Crystal & Space group & Case & Theory & Remark & Result & measured \\
\hline
MgZn₄Te₄Se & I4̄ & - & r2SCAN & - & calculated density 5.141 g/cc; average distance from each atom to its closest neighbor 2.580 Å; lattice parameter a 9.630 Å; length of lattice vector c 6.096 Å; average nearest-neighbor distance around Se (CN = 4) 2.489 Å; average nearest-neighbor distance around Te (CN = 4) 2.680 Å & - \\
InGaS₂ (indium gallium sulfide) & Cm & - & PBEsol on HSE06 bands + spin-orbit coupling & doubtful: the result may have an error that comes from the set-up or the analysis & directionally averaged hole mobility at room temperature 80.82 cm²/Vs & - \\
WP₂ (tungsten phosphide) & C2/m & biaxial ε_∥ = -3%, (100) plane & HSE06 & - & calculated band gap E_g 0.00 eV & unstrained WP2 (Cmc21): band gap 0 eV (a metal, no gap) \\
Be3ZnSe4 & P-43m & +1% biaxial strain in the (110) plane & r2SCAN & - & energy relative to the unstrained structure 1.821 meV per atom; half-trace of the in-plane stress tensor (compression negative) 1.624 GPa & - \\